## Mg3 Rh2 (P3̄m1)
HSE12s results
volume: 17 Å³/atom

## Ge1 Mg2 O4 Zn1 (C2/m)
MACE-MPA-0 (machine-learned potential) results
volume: 11 Å³/atom

## Ba1 N1 O2 Ta1 (P4/mmm)
r²SCAN results
volume: 14 Å³/atom

## ordered ZrAuAl₀.₂₅Ga₀.₇₅ (P4̄3m), uniaxially strained by +3% along [001]
HSE06 results
volume: 21 Å³/atom

## ordered Ge₀.₆Sn₀.₄Se₀.₂Te₀.₈ (Imm2), +3% (001) biaxial strain
LDA results
volume: 28 Å³/atom

## Ba3 F8 O6 Pb1 W2 (P1)
PBEsol results
volume: 15 Å³/atom

## Mo1 P2 (C2/m), uniaxially strained by -1.2% along [001]
PBEsol results
volume: 14 Å³/atom

## Ag1 Au1 (I4₁/amd), input structure in space group I41/amd
PET-OMat-S (machine-learned potential) results
volume: 18 Å³/atom

## Gd1 La6 Se8 (Fm3̄m), -1.2% (001) biaxial strain
r²SCAN results
volume: 29 Å³/atom

## ordered Mg₀.₅Cd₀.₅SnTe₂ (P2/m)
r²SCAN results
volume: 30 Å³/atom

## Au1 Zn3 Zr2 (R3̄m)
PET-OMat-S (machine-learned potential) results
volume: 18 Å³/atom

## Sn4Cd2Se3Te3 (P2/m), at 2 GPa
PBEsol results
volume: 26 Å³/atom

## Gd1 Si1 Zn1 (P6̄m2)
MACE-MPA-0 (machine-learned potential) results
volume: 20 Å³/atom

## Al1 Au1 Hf1 Pd1 (F4̄3m)
PBEsol results
volume: 17 Å³/atom

## Ga1 Sc6 Si1 (P6̄m2)
PET-OMAD-S (machine-learned potential) results
volume: 20 Å³/atom

## Be3 Mg4 S6 Se1 (R3m)
HSE06 results
volume: 19 Å³/atom

## Cr1 Mo2 N4 Ta1 (P3̄m1)
HSE06 results
volume: 10 Å³/atom

## ScPtNiGa (P63mc)
PBEsol results
volume: 15 Å³/atom

## Ir6 Ni1 Ru1 (P4/mmm)
SOGGA results
volume: 13 Å³/atom

## B1 Ca2 F1 O3 (R3̄c)
r²SCAN results
volume: 22 Å³/atom

## Co2 La6 Pd1 (P3̄1m)
HSE06 results
volume: 34 Å³/atom

## SrSn2NiF8 (P2/m)
PBEsol results
volume: 17 Å³/atom

## Gd4 P1 Sn1 Te2 (P2/m), P2/m chemical order, 46% hetero-pairs
PET-OMat-S (machine-learned potential) results
volume: 29 Å³/atom

## Al5 Fe4 Ir1 (P4/mmm), -1.6% (001) biaxial strain
PBEsol results
volume: 12 Å³/atom

## ordered Mg₀.₂₅Hg₀.₇₅S₀.₅Se₀.₅ (R3m)
PBEsol results
volume: 21 Å³/atom

## O8 Sr6 Ta1 (Fm3̄m)
r²SCAN results
volume: 18 Å³/atom

## Ga1 Sb1 (Pa3̄), -1.6% (111) biaxial strain
PET-OMAD-S (machine-learned potential) results
volume: 26 Å³/atom

## Mg2V2O7 (P-1), -1% uniaxial strain along [010]
r²SCAN results
volume: 12 Å³/atom
experimental value: unstrained Mg2V2O7 (P-1): volume 12.13 Å³/atom (diffraction)

## As3 Be4 K1 (P4/mmm)
BEEF-vdW results
volume: 18 Å³/atom

## C₄H₁₂Br₆O₄Ta₂ (P1̄)
HSE06+D3 results
volume: 15 Å³/atom
experimental value: volume 14.38 Å³/atom (100 K, diffraction)

## Ga3 Mn1 Y2 Zn4 (P4̄m2)
r²SCAN results
volume: 18 Å³/atom

## Al2 Mg2 Se3 Te2 (P3̄m1)
rev-vdW-DF2 results
volume: 26 Å³/atom